DFT results

Task: estimate the r2SCAN result for Fr4HgP2 (space group R-3m).
Answer: average volume per atom 47 Å³/atom

Task: estimate the PBEsol result for tetragonal FePd₆Sb (space group P4/mmm) (+3% biaxial strain in the (001) plane).
Answer: average volume per atom 15 Å³/atom

Q: What does HISS give for PdPt5B2 (space group Immm)?
A: The average volume per atom is 13 Å³/atom.

Q: What does OFR2 give for rhombohedral W₄C₃ (space group R-3m)?
A: The average volume per atom is 11 Å³/atom.

Q: What does EAM (force field) give for Pt2Cu4Al (space group C2/m) (remark: doubtful: it relaxed to a cell whose proportions differ from the given one's by over 8%)?
A: The average volume per atom is 13 Å³/atom.

Task: estimate the PBEsol result for trigonal Cs₂YScSe₄ (space group P-3m1) (+2.4% biaxial strain in the (11-20) plane).
Answer: average volume per atom 31 Å³/atom

Task: estimate the PET-OMat-S (machine-learned potential) result for rhombohedral Hf₄TiC₅ (space group R-3m).
Answer: average volume per atom 12 Å³/atom

Q: What does r2SCAN+SOC give for Hf2NbSi2Ge (space group Cmmm)?
A: The average volume per atom is 17 Å³/atom.

Q: What does vdW-DF2 give for tetragonal HfNi₂Si₂ (space group I4/mmm)?
A: The average volume per atom is 14 Å³/atom.

Q: What does SevenNet-l3i5+D3(BJ) (machine-learned potential) give for orthorhombic SO₂Cl₂ (space group Fdd2)?
A: The average volume per atom is 21 Å³/atom.

Task: estimate the GFN1-xTB (tight binding) result for rhombohedral HgPb₄Se₅ (space group R-3m).
Answer: average volume per atom 25 Å³/atom

Task: estimate the PET-MAD-S 1.6 (machine-learned potential) result for trigonal BaZnO₂ (space group P3₁21).
Answer: average volume per atom 17 Å³/atom
In the lab, it shows a volume of 16.84 Å³/atom (diffraction).

Task: estimate the PBEsol result for cubic Mn₄Co₈SnPb₃ (space group Pm-3m) (+1.6% uniaxial strain along [001]).
Answer: average volume per atom 13 Å³/atom

Task: estimate the r2SCAN result for hexagonal Fr₂ZnCdAs₂ (space group P-6m2) (+1% biaxial strain in the (0001) plane).
Answer: average volume per atom 35 Å³/atom

Q: What does HSE06 give for hexagonal U₂Nb (space group P6/mmm)?
A: The average volume per atom is 19 Å³/atom.

Task: estimate the r2SCAN result for monoclinic Mo₄Rh₈Co₃Ni (space group Cm).
Answer: average volume per atom 13 Å³/atom

Q: What does rev-vdW-DF2 give for TiPt2S5Se (space group P3m1)?
A: The average volume per atom is 19 Å³/atom.

Q: What does WC give for hexagonal BaPt (space group P6₃/mmc)?
A: The average volume per atom is 29 Å³/atom.
As measured, it has a volume of 30.01 Å³/atom (293 K, diffraction).

Q: What does r2SCAN give for Mn6NiBi2 (space group P-62m)?
A: The average volume per atom is 19 Å³/atom.

Q: What does PBEsol give for orthorhombic In₃Ga₂P₂As₃ (space group Imm2) (-2.4% biaxial strain in the (010) plane)?
A: The average volume per atom is 24 Å³/atom.

Q: What does r2SCAN+D3(BJ) give for triclinic C₈H₈ClNO₆ (space group P-1) (at 6 GPa)?
A: The average volume per atom is 8 Å³/atom.
In the lab, C8H8ClNO6 (P-1) at ambient pressure shows a volume of 10.37 Å³/atom (223 K, diffraction).

Q: What does MACE-MPA-0 (machine-learned potential) give for tetragonal RbKH₂I₄ (space group I4)?
A: The average volume per atom is 38 Å³/atom.

Task: estimate the PBEsol result for Ag3Cu3Al (space group R3m).
Answer: average volume per atom 14 Å³/atom

Task: estimate the PBEsol result for hexagonal Zr₆CoSe₂ (space group P-62m).
Answer: average volume per atom 19 Å³/atom